At the DD-RSH-CAM level, PdO2 [R-3m] shows a calculated band gap of 3.30 eV. According to B3PW91, rock-salt calcium selenide has a calculated band gap of 3.65 eV. In the lab, CaSe (Fm-3m) shows a band gap of 3.85 eV. According to HSE06, Zn2Hf2SO5 [P1, triclinic] has a calculated band gap of 3.66 eV. According to r2SCAN+SOC, Ga5NSb4 [Cm] has a calculated band gap of 0.00 eV. According to vdW-DF-cx, omega-Nb [P6/mmm] has a calculated band gap of 0.00 eV. As measured, Nb (Im-3m) has a band gap of 0 eV (a metal, no gap). According to SG4, Ti3AlC2N2 [P3m1, trigonal] has a calculated band gap of 0.00 eV. At the PBEsol level, MgZn2O3 [I-4m2, tetragonal] (at 6 GPa) shows a calculated band gap of 1.47 eV. In experiments on MgZn2O3 (alloy, P63mc), the band gap is 3.99 eV (film, optical transmission). At the PBEsol level, ordered Cd0.125Hg0.375Zn0.5Se [P3m1, trigonal] shows a calculated band gap of 0.00 eV. At the PBEsol level, TaSe2 (tantalum diselenide) [P6_3/mmc, hexagonal] shows a calculated band gap of 0.00 eV. Experiment gives it a band gap of 0 eV (a metal, no gap). According to HSE06, Ti2NbC2 [C2/c] has a calculated band gap of 0.00 eV. According to PBEsol+DMFT, MgTi4SnC2 [P-6m2, hexagonal] has a calculated band gap of 0.00 eV. At the HISS level, Cs2PtCl2Br2 [Pmm2, orthorhombic] (-3% biaxial strain in the (001) plane) shows a calculated band gap of 4.08 eV. At the HSE06 level, AgAl7 [Cmmm, orthorhombic] shows a calculated band gap of 0.00 eV. According to HSE06, BaMg3SnN4 [Cm] has a calculated band gap of 2.36 eV. At the RS-DDH level, ordered Hg0.125Zn0.875S [P3m1, trigonal] shows a calculated band gap of 2.26 eV. According to RS-DDH, ordered GaTa0.5Nb0.5O4 [Cm, monoclinic] has a calculated band gap of 5.97 eV. According to MS-PBEl, RbF2 [I4/mmm, tetragonal] (+1% uniaxial strain along [100]) has a calculated band gap of 0.00 eV. At the r2SCAN0 level, Zr2Te3SeCl4 [Cm, monoclinic] (+4.5% shear strain between [100] and [010]) shows a calculated band gap of 2.31 eV. According to HSE06, MgGeSe3 [R-3, rhombohedral] has a calculated band gap of 0.56 eV. At the WC level, ordered K1.5Rb0.5AgBi [Pm, monoclinic] shows a calculated band gap of 0.66 eV. According to r2SCAN-L, PdAu2InSb2 [P-4m2, tetragonal] has a calculated band gap of 0.00 eV. At the HSE06 level, BaAu2SnSe4 [I222, orthorhombic] shows a calculated band gap of 1.60 eV. According to DD-RSH-CAM, C2ClNO [P-1] (at 6 GPa) has a calculated band gap of 6.03 eV. At the DD-r2SCANH level, AgAlSe2O8 [C2/m] shows a calculated band gap of 5.58 eV. At the GFN1-xTB (tight binding) level, 3R-tungsten disulfide (-0.5% uniaxial strain along [11-20]) (remark: doubtful: it relaxed to a cell whose proportions differ from the given one's by over 8%) shows a calculated band gap of 1.83 eV. When unstrained WS2 (3R, R3m) is measured, the optical gap is 2.07 eV. At the HSE06+D3(BJ) level, AlSeCl7 [P1, triclinic] (at 2 GPa) shows a calculated band gap of 4.13 eV. At the HSE06 level, HfMoGe2 [R-3m, rhombohedral] shows a calculated band gap of 0.00 eV. At the r2SCAN level, YAgNiB2C [I-4m2, tetragonal] shows a calculated band gap of 0.00 eV. According to DD-r2SCANH+SOC, RbHgInF6 [P312, trigonal] (on the lattice of RbHgScF6) has a calculated band gap of 8.29 eV. According to evGW0@PBEsol, ordered Hf0.5Zr0.5S2 [P2/m, monoclinic] has a calculated band gap of 1.88 eV. At the HSE06 level, BaZnGe [P63/mmc] shows a calculated band gap of 0.00 eV. According to HSE06, Ti3Fe2Zn [P4/mmm, tetragonal] has a calculated band gap of 0.00 eV.